Relaxed structures from a DFT study of Pt on Zn's site in ZnS (F-43m)

They can include metastable forms and reference structures, such as a clean host or a free molecule. Learned potentials proposed many of the starting structures, and made any amorphous part.

A periodic cell (PtS64Zn63, charge -2), relaxed in r2SCAN:
128
Lattice="-10.7802 0 10.7802 0 10.7802 10.7802 -10.7802 10.7802 0" pbc="T T T"
Zn -2.441 2.497 0.097
Zn -8.183 10.776 2.596
S -4.065 4.044 4.013
S -6.777 6.735 4.002
S -9.482 9.427 3.995
S -12.149 12.129 4.012
Zn -5.43 5.384 5.348
Zn -8.143 8.091 5.336
Zn -2.705 2.694 5.354
Zn -10.805 10.787 5.351
S -6.765 4.046 6.715
S -4.08 6.729 6.698
S -9.468 6.75 6.701
S -12.143 9.434 6.723
S -6.787 9.423 6.694
S -14.834 12.139 6.724
S -9.451 12.126 6.718
S -12.149 14.823 6.72
Zn -2.892 10.557 7.886
Zn -8.114 5.42 8.048
Zn -5.455 8.061 8.049
Zn -5.423 2.695 8.073
Zn -2.714 5.407 8.066
Zn -10.801 8.086 8.075
Zn -13.494 10.783 8.065
Zn -8.096 10.787 8.067
Zn -10.795 13.482 8.065
Zn -10.679 2.497 8.335
S -9.402 4.117 9.428
S -12.144 6.735 9.415
S -6.77 6.733 9.422
S -4.113 9.347 9.418
S -14.837 9.435 9.415
S -9.445 9.436 9.421
S -17.547 12.131 9.409
S -12.143 12.128 9.417
S -6.74 12.116 9.416
S -14.839 14.823 9.411
S -9.442 14.813 9.414
S -12.148 17.516 9.411
Pt -11.043 1.014 10.516
Zn -8.107 2.719 10.774
Zn -10.786 5.402 10.774
Zn -5.395 5.407 10.77
Zn -13.484 8.086 10.758
Zn -8.092 8.098 10.78
Zn -16.208 10.788 10.753
Zn -10.792 10.786 10.768
Zn -5.371 10.78 10.761
Zn -13.494 13.483 10.766
Zn -8.087 13.466 10.759
Zn -10.803 16.177 10.756
Zn -13.44 18.901 10.813
S -14.857 6.75 12.091
S -9.43 6.751 12.13
S -17.563 9.428 12.077
S -12.139 9.436 12.114
S -6.737 9.434 12.123
S -14.842 12.126 12.108
S -9.444 12.124 12.116
S -4.048 12.1 12.136
S -20.221 12.215 12.119
S -17.505 14.845 12.121
S -12.145 14.814 12.117
S -6.754 14.815 12.107
S -14.832 17.511 12.121
S -9.462 17.518 12.097
S -12.118 20.255 12.061
S -12.131 4.116 12.157
Zn -13.511 5.418 13.445
Zn -16.223 8.091 13.416
Zn -5.395 13.458 13.438
Zn -8.129 16.165 13.429
Zn -10.876 18.898 13.39
Zn -13.449 21.488 13.422
Zn -10.784 2.72 13.455
Zn -8.086 5.39 13.473
Zn -10.781 8.098 13.467
Zn -13.493 10.788 13.463
Zn -8.091 10.777 13.468
Zn -16.183 13.483 13.47
Zn -10.799 13.467 13.472
Zn -13.5 16.165 13.478
Zn -16.168 18.862 13.473
S -17.599 12.128 14.741
S -12.138 6.733 14.789
S -14.866 9.424 14.772
S -9.436 9.434 14.82
S -12.143 12.116 14.818
S -6.746 12.124 14.812
S -20.218 14.845 14.835
S -14.82 14.799 14.832
S -9.452 14.816 14.805
S -17.517 17.513 14.823
S -12.145 17.505 14.809
S -14.832 20.198 14.831
Zn -13.51 8.062 16.104
Zn -16.273 10.783 16.067
Zn -10.79 5.407 16.164
Zn -8.087 8.083 16.172
Zn -10.797 10.781 16.185
Zn -5.396 10.771 16.162
Zn -18.87 13.483 16.157
Zn -13.455 13.472 16.226
Zn -8.118 13.462 16.162
Zn -10.838 16.141 16.171
Zn -16.171 16.159 16.169
Zn -13.489 18.837 16.167
S -12.14 9.347 17.444
S -14.939 12.091 17.399
S -9.421 12.102 17.508
S -17.507 14.798 17.519
S -12.073 14.78 17.548
S -20.218 17.511 17.507
S -14.812 17.479 17.526
S -17.507 20.198 17.507
Zn -18.862 16.165 18.839
Zn -16.171 18.837 18.848
Zn -16.112 13.471 18.884
Zn -13.47 16.078 18.869
Zn -21.527 18.901 18.899
Zn -18.917 21.492 18.887
S -12.608 12.195 19.727
S -17.531 17.507 20.195
S -20.279 20.258 20.219
S -14.793 14.781 20.265
Zn -16.17 16.142 21.502
Zn -18.95 18.9 21.464

A periodic cell (PtS64Zn63, charge -1, atomic moments summing to 0.8 μB), relaxed in r2SCAN:
128
Lattice="-10.7802 0 10.7802 0 10.7802 10.7802 -10.7802 10.7802 0" pbc="T T T"
Zn -2.678 0.002 2.677
Zn -2.694 5.386 2.693
Zn -5.387 8.068 2.691
Zn -10.799 13.449 2.696
Zn -8.006 10.709 2.762
S -4.048 4.04 4.048
S -6.742 6.724 4.046
S -9.427 9.408 4.067
S -12.146 12.125 4.072
Zn -5.399 5.38 5.398
Zn -8.095 8.059 5.407
Zn -2.692 8.067 5.386
Zn -10.781 10.779 5.384
Zn -5.39 10.765 5.389
Zn -13.479 13.477 5.402
S -6.746 4.03 6.747
S -4.046 6.724 6.741
S -12.126 9.424 6.74
S -6.74 9.418 6.74
S -14.829 12.124 6.745
S -9.431 12.123 6.737
S -12.128 14.827 6.743
S -9.441 6.711 6.75
Zn -2.764 10.71 8.003
Zn -8.112 5.351 8.111
Zn -10.784 8.076 8.087
Zn -5.407 8.059 8.094
Zn -13.477 10.776 8.084
Zn -8.082 10.781 8.082
Zn -16.183 13.463 8.102
Zn -10.779 13.477 8.082
Zn -13.462 16.182 8.103
S -12.127 6.726 9.436
S -6.751 6.711 9.441
S -14.818 9.424 9.434
S -9.431 9.426 9.431
S -4.067 9.408 9.426
S -17.521 12.109 9.434
S -12.126 12.122 9.433
S -6.736 12.123 9.431
S -14.823 14.823 9.437
S -9.434 14.819 9.433
S -12.119 17.531 9.43
S -9.452 3.99 9.452
Zn -10.787 5.365 10.787
Zn -13.478 8.074 10.782
Zn -8.087 8.077 10.783
Zn -16.183 10.77 10.784
Zn -10.78 10.776 10.78
Zn -5.384 10.78 10.78
Zn -18.87 13.426 10.816
Zn -2.693 13.446 10.797
Zn -13.475 13.476 10.781
Zn -8.082 13.478 10.778
Zn -16.153 16.181 10.798
Zn -10.779 16.19 10.778
Zn -13.408 18.938 10.789
Pt -10.987 0.631 10.982
S -12.14 4.045 12.141
S -14.825 6.721 12.128
S -9.435 6.726 12.127
S -17.502 9.393 12.124
S -12.127 9.424 12.127
S -6.739 9.424 12.126
S -14.82 12.118 12.126
S -9.432 12.123 12.126
S -4.071 12.125 12.145
S -17.504 14.826 12.133
S -12.125 14.823 12.125
S -6.742 14.827 12.128
S -14.793 17.546 12.114
S -9.43 17.531 12.118
S -12.08 20.334 12.079
S -20.072 12.148 12.328
Zn -10.79 18.939 13.406
Zn -10.782 8.074 13.478
Zn -13.478 10.774 13.478
Zn -8.084 10.776 13.476
Zn -16.165 13.473 13.477
Zn -10.782 13.477 13.475
Zn -5.401 13.477 13.477
Zn -18.868 16.16 13.482
Zn -13.472 16.187 13.47
Zn -8.104 16.183 13.46
Zn -16.158 18.866 13.474
S -12.127 6.721 14.825
S -14.823 9.416 14.823
S -9.433 9.424 14.818
S -17.484 12.127 14.85
S -12.125 12.119 14.82
S -6.744 12.125 14.828
S -20.217 14.829 14.837
S -14.814 14.831 14.813
S -9.437 14.824 14.822
S -17.509 17.514 14.814
S -12.115 17.547 14.79
S -14.82 20.219 14.819
Zn -10.784 10.771 16.181
Zn -18.865 13.477 16.162
Zn -13.478 13.474 16.164
Zn -8.101 13.465 16.18
Zn -21.548 16.171 16.176
Zn -16.169 16.169 16.169
Zn -10.8 16.183 16.15
Zn -18.86 18.859 16.173
Zn -13.474 18.866 16.157
Zn -16.17 21.555 16.17
S -12.124 9.393 17.5
S -14.851 12.127 17.482
S -9.431 12.109 17.519
S -17.515 14.819 17.515
S -12.133 14.826 17.503
S -20.205 17.507 17.509
S -14.813 17.515 17.509
S -17.504 20.205 17.504
Zn -10.814 13.427 18.866
Zn -16.162 13.478 18.865
Zn -18.862 16.174 18.861
Zn -13.482 16.159 18.867
Zn -21.495 18.898 18.898
Zn -16.173 18.86 18.86
Zn -18.895 21.503 18.894
S -12.328 12.15 20.065
S -14.836 14.828 20.217
S -17.508 17.506 20.204
S -20.215 20.22 20.214
Zn -16.175 16.171 21.547
Zn -18.899 18.896 21.491

A periodic cell (PtS64Zn63, charge +1, atomic moments summing to 2.3 μB), relaxed in r2SCAN:
128
Lattice="-10.7802 0 10.7802 0 10.7802 10.7802 -10.7802 10.7802 0" pbc="T T T"
Zn -2.714 2.72 0.03
Zn -5.39 5.39 0.008
Zn -8.053 8.061 0.029
Zn -2.727 0.034 2.725
Zn -5.397 2.701 2.699
Zn -0.029 2.722 2.714
Zn -8.082 5.387 2.698
Zn -2.701 5.397 2.701
Zn -10.755 8.062 2.727
Zn -5.386 8.082 2.7
Zn -8.064 10.767 2.716
S -4.042 4.039 4.042
S -6.739 6.736 4.042
S -9.434 9.439 4.044
S -12.123 12.124 4.045
Zn -5.39 0.009 5.39
Zn -8.082 2.701 5.384
Zn -2.699 2.7 5.396
Zn -10.772 5.39 5.39
Zn -5.39 5.391 5.39
Zn -0.008 5.39 5.39
Zn -13.474 8.087 5.4
Zn -8.081 8.082 5.393
Zn -2.7 8.082 5.386
Zn -10.78 10.781 5.407
Zn -5.39 10.77 5.391
Zn -8.088 13.474 5.396
S -6.738 4.039 6.738
S -9.432 6.737 6.738
S -4.041 6.736 6.739
S -12.129 9.431 6.74
S -6.74 9.43 6.74
S -14.823 12.126 6.737
S -9.431 12.127 6.74
S -12.128 14.82 6.739
Zn -8.055 0.034 8.053
Zn -10.752 2.72 8.067
Zn -5.384 2.7 8.081
Zn -13.473 5.395 8.087
Zn -8.079 5.397 8.078
Zn -2.698 5.387 8.082
Zn -16.16 8.087 8.087
Zn -10.778 8.088 8.087
Zn -5.394 8.082 8.08
Zn -0.027 8.063 8.053
Zn -13.473 10.784 8.087
Zn -8.088 10.778 8.088
Zn -2.715 10.766 8.065
Zn -10.783 13.473 8.088
Zn -5.396 13.473 8.087
Zn -8.087 16.161 8.087
S -9.437 4.049 9.435
S -12.13 6.738 9.431
S -6.737 6.737 9.433
S -14.82 9.431 9.432
S -9.433 9.43 9.433
S -4.045 9.439 9.433
S -17.515 12.124 9.437
S -12.127 12.124 9.433
S -6.74 12.128 9.431
S -14.821 14.82 9.432
S -9.432 14.819 9.433
S -12.124 17.518 9.436
Zn -8.065 2.723 10.749
Zn -10.781 5.412 10.78
Zn -5.39 5.39 10.772
Zn -13.473 8.088 10.782
Zn -8.088 8.088 10.778
Zn -2.728 8.062 10.75
Zn -16.154 10.781 10.781
Zn -10.78 10.78 10.78
Zn -5.408 10.781 10.779
Zn -13.473 13.473 10.777
Zn -8.088 13.473 10.783
Zn -10.78 16.158 10.78
Pt -10.777 21.533 10.783
S -12.125 4.049 12.125
S -14.822 6.737 12.128
S -9.43 6.738 12.13
S -17.516 9.439 12.128
S -12.127 9.43 12.128
S -6.74 9.43 12.129
S -20.206 12.14 12.132
S -14.82 12.128 12.129
S -9.433 12.124 12.127
S -4.046 12.124 12.123
S -17.519 14.819 12.128
S -12.128 14.819 12.128
S -6.739 14.82 12.128
S -14.824 17.516 12.133
S -9.437 17.519 12.125
S -12.152 20.193 12.149
Zn -8.087 5.395 13.473
Zn -10.783 8.088 13.473
Zn -5.4 8.087 13.474
Zn -13.473 10.778 13.472
Zn -8.087 10.783 13.473
Zn -16.164 13.474 13.473
Zn -10.777 13.473 13.472
Zn -13.474 16.161 13.473
S -12.127 6.737 14.823
S -14.82 9.43 14.821
S -9.432 9.43 14.82
S -17.517 12.131 14.824
S -12.129 12.128 14.82
S -6.737 12.126 14.824
S -20.212 14.819 14.821
S -14.823 14.819 14.824
S -9.432 14.82 14.822
S -17.518 17.513 14.822
S -12.134 17.515 14.824
S -14.824 20.207 14.824
Zn -8.086 8.087 16.16
Zn -10.781 10.781 16.153
Zn -13.473 13.474 16.165
Zn -16.17 16.169 16.17
S -12.126 9.439 17.516
S -14.822 12.13 17.518
S -9.438 12.124 17.515
S -17.517 14.819 17.517
S -12.128 14.818 17.52
S -20.207 17.516 17.517
S -14.822 17.513 17.519
S -17.516 20.207 17.517
S -12.131 12.135 20.212
S -14.82 14.819 20.213
S -17.517 17.515 20.208
S -20.189 20.193 20.19

A periodic cell (PtS27Zn26, charge -2), relaxed in r2SCAN with forces of up to 0.31 eV/Å left:
54
Lattice="-8.0852 0 8.0852 0 8.0852 8.0852 -8.0852 8.0852 0" pbc="T T T"
Zn -5.384 2.744 2.663
Zn -5.309 8.055 2.806
Zn -8.091 10.829 2.785
S -4.026 4.076 4.032
S -6.74 6.722 4.07
S -9.465 9.452 4.07
Zn -2.693 2.743 5.412
Zn -5.36 5.43 5.406
Zn -8.083 8.115 5.378
S -6.767 4.108 6.671
S -9.442 6.751 6.724
S -4.017 6.764 6.745
S -12.121 9.424 6.674
S -6.729 9.463 6.729
S -9.429 12.176 6.738
Zn -5.777 2.367 7.848
Pt -7.679 0.647 8.019
Zn -10.726 2.705 8.045
Zn -8.085 5.407 8.077
Zn -10.803 8.12 8.065
Zn -5.369 8.119 8.079
Zn -8.089 10.83 8.072
Zn -10.765 13.518 8.188
S -12.198 12.086 9.308
S -12.114 6.753 9.436
S -6.734 6.757 9.422
S -9.448 9.463 9.414
S -4.025 9.47 9.421
S -6.731 12.17 9.412
S -9.383 14.911 9.362
S -9.406 4.057 9.451
S -14.639 9.565 9.821
Zn -10.866 10.854 10.724
Zn -13.438 13.429 10.718
Zn -8.132 13.576 10.703
Zn -10.721 16.16 10.714
Zn -10.747 5.428 10.768
Zn -8.087 8.13 10.766
S -9.451 12.172 12.045
S -9.412 6.765 12.122
S -6.721 9.47 12.092
S -12.113 14.825 12.056
S -12.067 9.464 12.188
S -14.814 12.214 12.181
Zn -5.394 8.048 13.427
Zn -8.127 10.831 13.419
Zn -10.787 13.493 13.428
Zn -10.721 8.141 13.515
Zn -13.451 10.836 13.464
Zn -16.118 13.582 13.541
S -9.432 9.52 14.754
S -12.105 12.164 14.828
S -14.791 14.897 14.831
Zn -13.495 13.55 16.112

A periodic cell (PtS27Zn26, charge -2), relaxed in r2SCAN with forces of up to 0.16 eV/Å left:
54
Lattice="-8.0852 0 8.0852 0 8.0852 8.0852 -8.0852 8.0852 0" pbc="T T T"
Pt -0.567 0.563 0.159
Zn -2.447 2.423 0.164
Zn -2.721 5.4 2.694
Zn -8.078 10.759 2.709
S -6.757 6.73 4.045
S -4.061 4.035 4.06
S -9.459 9.422 4.083
Zn -2.748 8.045 5.306
Zn -5.423 5.389 5.404
Zn -8.097 8.082 5.399
Zn -10.801 10.774 5.418
S -6.762 4.024 6.738
S -9.448 6.713 6.747
S -4.057 6.723 6.729
S -12.148 9.42 6.756
S -6.736 9.415 6.754
S -9.454 12.122 6.753
Zn -8.104 5.371 8.102
Zn -10.807 8.071 8.1
Zn -5.386 8.075 8.101
Zn -13.528 10.746 8.132
Zn -8.092 10.788 8.09
Zn -10.766 13.515 8.126
S -12.154 6.721 9.436
S -9.441 9.417 9.441
S -12.15 12.128 9.422
S -6.747 12.125 9.433
S -9.428 4.068 9.493
S -6.741 6.71 9.452
S -4.096 9.399 9.497
S -14.851 9.458 9.465
S -9.49 14.835 9.468
Zn -13.547 8.113 10.724
Zn -8.128 13.53 10.724
Zn -8.101 8.072 10.803
Zn -10.81 10.79 10.782
Zn -5.421 10.786 10.782
Zn -13.478 13.449 10.823
Zn -10.792 16.132 10.808
S -9.429 6.683 12.126
S -12.182 9.418 12.071
S -6.718 9.4 12.124
S -9.447 12.164 12.075
S -14.82 12.107 12.181
S -12.14 14.782 12.188
Zn -8.073 10.81 13.39
Zn -13.419 10.794 13.515
Zn -10.821 13.391 13.527
Zn -16.116 13.507 13.545
Zn -13.529 16.098 13.545
S -9.585 9.553 14.473
S -12.07 12.03 14.937
S -14.85 14.827 14.88
Zn -13.485 13.47 16.084

A periodic cell (PtS27Zn26, charge -2), relaxed in r2SCAN with forces of up to 0.22 eV/Å left:
54
Lattice="-8.0852 0 8.0852 0 8.0852 8.0852 -8.0852 8.0852 0" pbc="T T T"
S -4.042 4.034 4.042
S -6.723 6.739 4.039
S -9.431 9.432 4.038
Zn -8.091 2.728 5.376
Zn -5.402 5.395 5.389
Zn -8.083 8.086 5.372
Zn -10.779 10.771 5.392
Zn -2.582 8.033 5.506
S -6.72 4.037 6.744
S -9.431 6.733 6.739
S -4.073 6.709 6.745
S -12.133 9.432 6.74
S -6.732 9.429 6.734
S -9.436 12.1 6.732
Pt -0.487 7.811 7.664
Zn -10.788 2.724 8.071
Zn -8.086 5.375 8.084
Zn -10.798 8.086 8.086
Zn -5.382 8.088 8.085
Zn -8.085 10.789 8.086
Zn -10.72 13.531 8.085
Zn -13.521 10.733 8.162
S -9.427 4.037 9.449
S -12.134 6.738 9.443
S -6.736 6.73 9.433
S -14.862 9.382 9.396
S -9.437 9.428 9.437
S -4.032 9.425 9.434
S -12.126 12.111 9.42
S -6.728 12.115 9.438
S -9.465 14.755 9.512
Zn -13.507 8.176 10.747
Zn -16.097 10.734 10.735
Zn -10.781 5.397 10.767
Zn -8.085 8.088 10.788
Zn -10.818 10.779 10.806
Zn -5.387 10.767 10.777
Zn -13.47 13.444 10.781
Zn -8.092 13.489 10.771
Zn -10.755 16.141 10.764
S -9.425 6.712 12.1
S -6.732 9.427 12.132
S -14.831 12.112 12.129
S -9.443 12.142 12.113
S -12.144 14.82 12.12
S -12.098 9.378 12.155
Zn -13.446 10.777 13.437
Zn -16.166 13.524 13.527
Zn -10.795 13.479 13.462
Zn -13.499 16.139 13.506
S -9.52 9.614 14.724
S -12.148 12.145 14.814
S -14.78 14.78 14.8
Zn -13.498 13.504 16.148

A periodic cell (PtS27Zn26, charge +2, net moment 2 μB), relaxed in HSE06:
54
Lattice="-8.0852 0 8.0852 0 8.0852 8.0852 -8.0852 8.0852 0" pbc="T T T"
Zn -2.728 2.754 0.056
Zn -5.346 5.34 0.074
Zn -2.713 0.055 2.715
Zn -5.375 2.687 2.707
Zn -0.059 2.76 2.736
Zn -8.009 5.338 2.745
Zn -2.71 5.402 2.705
Zn -5.359 8.062 2.729
S -4.042 4.036 4.043
S -6.736 6.746 4.047
S -9.42 9.421 4.042
Zn -0.078 5.339 5.339
Zn -5.373 0.055 5.369
Zn -2.711 2.687 5.377
Zn -8.027 2.757 5.352
Zn -10.762 5.409 5.409
Zn -5.377 5.402 5.378
Zn -8.079 8.088 5.409
Zn -2.722 8.063 5.36
Zn -5.399 10.769 5.401
S -6.739 4.066 6.74
S -9.431 6.746 6.74
S -4.043 6.747 6.737
S -6.735 9.43 6.737
S -9.435 12.092 6.735
S -12.132 9.419 6.751
Zn -5.355 2.757 8.028
Zn -2.74 5.342 8.009
Zn -8.085 5.426 8.085
Zn -10.763 8.088 8.091
Zn -5.407 8.089 8.079
Zn -8.085 10.754 8.085
Pt -8.077 16.147 8.092
S -9.431 4.066 9.431
S -12.127 6.747 9.433
S -6.738 6.746 9.431
S -14.839 9.441 9.425
S -9.434 9.43 9.434
S -4.037 9.42 9.42
S -12.123 12.133 9.447
S -6.734 12.093 9.436
S -9.382 14.785 9.39
Zn -5.408 5.411 10.761
Zn -8.092 8.088 10.761
Zn -10.77 10.769 10.771
S -9.434 6.746 12.123
S -12.125 9.449 12.13
S -6.749 9.421 12.129
S -14.806 12.133 12.133
S -9.447 12.132 12.125
S -12.126 14.816 12.129
S -9.409 9.433 14.839
S -12.129 12.132 14.81
S -14.873 14.784 14.865

A periodic cell (PtS27Zn26, charge +1, net moment 3 μB), relaxed in HSE06:
54
Lattice="-8.0852 0 8.0852 0 8.0852 8.0852 -8.0852 8.0852 0" pbc="T T T"
Zn -2.713 2.721 0.035
Zn -5.359 5.366 0.034
Zn -2.723 0.042 2.722
Zn -5.389 2.706 2.697
Zn -0.033 2.722 2.714
Zn -8.054 5.367 2.726
Zn -2.699 5.396 2.699
Zn -5.367 8.064 2.718
S -4.042 4.043 4.043
S -6.74 6.742 4.048
S -9.43 9.431 4.048
Zn -5.363 0.042 5.362
Zn -8.053 2.72 5.372
Zn -2.697 2.706 5.387
Zn -10.771 5.4 5.4
Zn -5.387 5.396 5.385
Zn -0.033 5.368 5.36
Zn -8.085 8.092 5.401
Zn -2.716 8.063 5.37
Zn -5.395 10.776 5.396
S -6.739 4.051 6.739
S -9.431 6.739 6.738
S -4.048 6.741 6.74
S -12.121 9.431 6.74
S -6.738 9.433 6.739
S -9.429 12.123 6.741
Zn -5.371 2.723 8.05
Zn -2.725 5.368 8.05
Zn -8.086 5.408 8.085
Zn -10.768 8.092 8.085
Zn -5.402 8.092 8.085
Zn -8.085 10.775 8.085
Pt -8.081 16.138 8.089
S -9.43 4.05 9.432
S -12.121 6.742 9.431
S -6.738 6.738 9.432
S -14.821 9.435 9.433
S -9.431 9.433 9.433
S -4.048 9.431 9.432
S -12.13 12.123 9.439
S -6.74 12.123 9.431
S -9.452 14.802 9.452
Zn -5.4 5.401 10.77
Zn -8.085 8.092 10.768
Zn -10.774 10.777 10.775
S -9.429 6.742 12.123
S -12.126 9.44 12.129
S -6.74 9.431 12.123
S -14.815 12.123 12.126
S -9.439 12.122 12.132
S -12.127 14.813 12.129
S -9.429 9.431 14.828
S -12.123 12.122 14.817
S -14.802 14.802 14.805

A periodic cell (PtS27Zn26, net moment 2 μB), relaxed in HSE06:
54
Lattice="-8.0852 0 8.0852 0 8.0852 8.0852 -8.0852 8.0852 0" pbc="T T T"
Zn -2.686 0.016 2.686
Zn -2.673 5.332 2.676
Zn -8.082 5.429 2.668
Zn -8.052 10.769 2.722
Zn -5.315 8.008 2.771
S -4.04 4.016 4.045
S -6.73 6.703 4.073
S -9.422 9.424 4.052
Zn -2.768 8.013 5.316
Zn -5.4 0.016 5.399
Zn -5.409 5.332 5.412
Zn -10.783 5.402 5.388
Zn -8.079 8.079 5.398
Zn -10.772 10.778 5.399
Zn -5.396 10.791 5.395
S -9.425 6.722 6.746
S -4.068 6.705 6.733
S -12.119 9.424 6.749
S -6.737 9.43 6.74
S -9.428 12.132 6.742
S -6.753 3.976 6.756
Pt -8.086 0.289 8.085
Zn -13.504 5.43 8.087
Zn -8.085 5.367 8.085
Zn -2.666 5.43 8.084
Zn -10.774 8.079 8.091
Zn -5.396 8.08 8.08
Zn -13.45 10.768 8.12
Zn -8.085 10.787 8.086
Zn -2.722 10.771 8.05
S -9.414 3.976 9.416
S -12.098 6.703 9.44
S -6.744 6.724 9.425
S -9.431 9.43 9.432
S -4.049 9.426 9.424
S -6.739 12.132 9.431
S -12.105 12.155 9.434
S -9.386 14.894 9.391
S -14.686 9.4 9.572
Zn -5.388 5.402 10.782
Zn -8.09 8.08 10.774
Zn -10.775 10.791 10.774
Zn -5.397 10.779 10.773
S -9.437 6.705 12.101
S -6.746 9.426 12.12
S -12.128 9.453 12.127
S -9.436 12.157 12.104
S -12.127 14.839 12.128
S -14.82 12.155 12.151
Zn -8.118 10.773 13.445
Zn -8.086 5.43 13.503
S -9.57 9.412 14.682
S -12.151 12.156 14.821
S -14.866 14.894 14.868

A periodic cell (PtS27Zn26, charge -1, net moment 1 μB), relaxed in HSE06:
54
Lattice="-8.0852 0 8.0852 0 8.0852 8.0852 -8.0852 8.0852 0" pbc="T T T"
Zn -2.679 5.354 2.681
Zn -5.314 7.99 2.746
Zn -10.757 8.083 2.674
Zn -8.083 10.745 2.694
S -4.043 4.017 4.045
S -6.729 6.694 4.067
S -9.44 9.426 4.064
Zn -2.745 7.991 5.313
Zn -5.414 5.325 5.416
Zn -8.078 8.081 5.384
Zn -10.777 10.779 5.415
S -9.419 6.714 6.732
S -4.062 6.696 6.731
S -12.125 9.405 6.736
S -6.728 9.424 6.731
S -9.419 12.136 6.734
S -6.754 3.966 6.758
Zn -8.083 5.363 8.085
Zn -10.78 8.066 8.082
Zn -5.381 8.082 8.079
Zn -13.457 10.736 8.123
Zn -2.684 10.742 8.086
Zn -8.076 10.793 8.078
Zn -10.705 13.546 8.098
Pt -8.278 0.642 8.274
S -9.424 4.013 9.431
S -12.106 6.681 9.418
S -6.728 6.715 9.421
S -9.416 9.411 9.419
S -4.058 9.425 9.443
S -12.082 12.147 9.408
S -6.73 12.136 9.421
S -9.368 14.956 9.37
S -14.666 9.438 9.623
Zn -8.097 13.546 10.706
Zn -8.08 8.066 10.781
Zn -10.764 10.784 10.763
Zn -5.412 10.78 10.776
Zn -13.456 13.457 10.779
S -9.414 6.681 12.109
S -12.108 9.424 12.108
S -6.73 9.405 12.126
S -14.812 12.117 12.121
S -9.407 12.146 12.081
S -12.104 14.813 12.107
Zn -8.117 10.74 13.452
Zn -13.456 10.784 13.459
Zn -16.089 13.501 13.507
Zn -10.777 13.455 13.457
Zn -13.494 16.103 13.496
S -9.619 9.445 14.657
S -12.115 12.114 14.817
S -14.828 14.84 14.832
Zn -13.504 13.499 16.089

A periodic cell (PtS27Zn26, charge -2), relaxed in HSE06:
54
Lattice="-8.0852 0 8.0852 0 8.0852 8.0852 -8.0852 8.0852 0" pbc="T T T"
Zn -2.443 2.501 0.097
Zn -5.516 8.069 2.556
S -4.038 4.026 4.032
S -6.761 6.713 4.004
S -9.414 9.428 4.044
Zn -2.876 7.852 5.194
Zn -5.42 5.384 5.35
Zn -8.066 8.078 5.381
Zn -10.764 10.775 5.392
Zn -7.973 2.504 5.621
S -4.07 6.642 6.75
S -9.407 6.722 6.747
S -12.111 9.428 6.743
S -6.703 9.402 6.75
S -9.413 12.109 6.744
S -6.684 4.08 6.759
Pt -8.367 1.008 7.786
Zn -8.047 5.399 8.109
Zn -10.774 8.078 8.089
Zn -5.332 8.078 8.099
Zn -13.446 10.802 8.121
Zn -8.06 10.771 8.095
Zn -10.7 13.505 8.15
S -12.154 6.715 9.393
S -14.855 9.505 9.388
S -6.724 12.119 9.43
S -9.372 14.871 9.385
S -9.397 4.082 9.473
S -6.686 6.727 9.47
S -9.406 9.403 9.451
S -4.003 9.392 9.483
S -12.061 12.112 9.47
Zn -10.807 5.385 10.734
Zn -8.18 13.473 10.732
Zn -8.058 8.078 10.822
Zn -16.121 10.804 10.798
Zn -5.389 10.76 10.764
Zn -13.418 13.453 10.824
Zn -10.714 16.078 10.772
Zn -10.735 10.763 10.859
S -12.235 9.363 12.006
S -9.407 6.643 12.085
S -6.673 9.392 12.149
S -14.771 12.113 12.181
S -9.331 12.063 12.174
S -12.06 14.771 12.181
Zn -13.381 10.764 13.507
Zn -10.735 13.36 13.506
Zn -16.094 13.506 13.541
Zn -13.468 16.08 13.525
S -9.922 9.525 14.313
S -12.065 12.062 14.91
S -14.857 14.873 14.866
Zn -13.508 13.475 16.057

A periodic cell (PtS27Zn26, charge +4), relaxed in HSE06 with forces of up to 0.11 eV/Å left:
54
Lattice="-8.0852 0 8.0852 0 8.0852 8.0852 -8.0852 8.0852 0" pbc="T T T"
Zn -2.741 2.756 0.097
Zn -5.316 5.333 0.063
Zn -5.373 2.742 2.672
Zn -2.723 5.403 2.687
Zn -2.787 0.122 2.806
Zn -0.127 2.765 2.774
Zn -7.987 5.326 2.797
Zn -5.328 8 2.775
S -4.041 4.048 4.043
S -6.745 6.749 4.083
S -9.437 9.432 4.096
Zn -5.3 0.124 5.281
Zn -7.955 2.764 5.31
Zn -0.101 5.33 5.29
Zn -2.757 7.997 5.309
Zn -2.71 2.74 5.411
Zn -10.749 5.404 5.419
Zn -5.362 5.403 5.394
Zn -8.085 8.095 5.445
Zn -5.41 10.759 5.413
S -6.742 4.062 6.747
S -9.435 6.737 6.744
S -12.117 9.421 6.748
S -6.738 9.434 6.749
S -4.037 6.756 6.757
S -9.414 12.14 6.76
Zn -5.343 2.755 7.989
Zn -2.77 5.333 8.021
Zn -8.084 5.439 8.085
Zn -10.745 8.094 8.083
Zn -5.424 8.095 8.086
Zn -8.085 10.76 8.086
Pt -8.083 16.03 8.095
S -9.424 4.063 9.424
S -6.732 6.737 9.426
S -12.133 6.757 9.414
S -14.954 9.349 9.358
S -9.432 9.434 9.422
S -4.051 9.422 9.424
S -6.755 12.141 9.412
S -12.14 12.105 9.456
S -9.431 14.877 9.487
Zn -8.084 8.096 10.723
Zn -5.421 5.406 10.753
Zn -10.758 10.758 10.76
S -9.425 6.749 12.086
S -6.731 9.431 12.074
S -12.127 9.456 12.129
S -14.805 12.107 12.12
S -9.451 12.103 12.141
S -12.128 14.779 12.13
S -12.114 12.105 14.802
S -14.832 14.888 14.772
S -9.289 9.337 14.901
